crystal  symmetry  system  method  remark  result  measured
tetragonal SiS2  -  -  optB88-vdW  -  bulk modulus 34 GPa  -
HfZrInN  P2/c  2 + 2 superlattice  DFT-PBEsol  -  volume 16.7 Å³ per atom  -
AgIn3SbAsSe2  Pmm2  superlattice period 1 + 1  PET-OMAD-S (machine-learned potential)  -  formation energy -0.23 eV per atom  -
YGaSi2  P4/mmm  -  DFT-HSE06  -  bulk modulus 84 GPa  -
CoNiIr4Si4  P-3m1  superlattice period 2 + 2  MACE-MPA-0 (machine-learned potential)  -  volume 13.6 Å³ per atom  -
3R-NbS2  R3m  -  HSE06+D3(BJ)  -  theoretical band gap 0.00 eV  NbS2 (P63/mmc): band gap = 0 eV (a metal, no gap)
TiVMo2Se4Te4  P3m1  superlattice period 1 + 1  DFT-HSE06  -  largest spin moment on one atom 1.374 μB  -
Ti4Ni3Pt3  C2/m  superlattice period 2 + 2  DFT-PBEsol  -  volume 14.0 Å³ per atom  -
ZrNb2MoS8  Cm  -  r2SCAN+D3(BJ)  -  density 4.412 g/cm³; mean distance to the nearest neighbour 2.456 Å; lattice constant a 25.01 Å; lattice constant b 3.350 Å; lattice constant c 5.811 Å; β of the conventional cell 103.3 °  -
AgAl  P21/m  -  DFT-PBEsol  -  volume 16.6 Å³ per atom  AgAl (R-3m): volume = 17.18 Å³/atom (diffraction)
TaMoRu2Si2  Pmm2  superlattice period 2 + 2  DFT (LDA)  doubtful: it includes the strain energy of another functional's geometry  formation energy -0.45 eV per atom  -
LaYZn2As2O2  P21/m  2 + 2 superlattice  DFT-r2SCAN  -  mean distance from La to its 4 nearest neighbours 2.388 Å; mean distance from Y to its 4 nearest neighbours 2.241 Å  -
NiIr2Si2  P-3m1  -  OFR2  -  formation energy -0.54 eV per atom  -
MnV2Mo  Immm  -  DFT-r2SCAN  -  volume 13.1 Å³ per atom  -
Ca4Cu3Ag3Ga2  R-3m  superlattice period 2 + 2  DFT-r2SCAN  -  density 5.699 g/cm³; mean distance to the nearest neighbour 2.805 Å; lattice constant a 5.566 Å; lattice constant c 53.03 Å; mean distance from Ag to its 6 nearest neighbours 2.832 Å; mean distance from Cu to its 6 nearest neighbours 2.704 Å  -
Sc2AuCd  P4/mmm  -  AM05  doubtful: it includes the strain energy of another functional's geometry  formation energy -0.57 eV per atom  -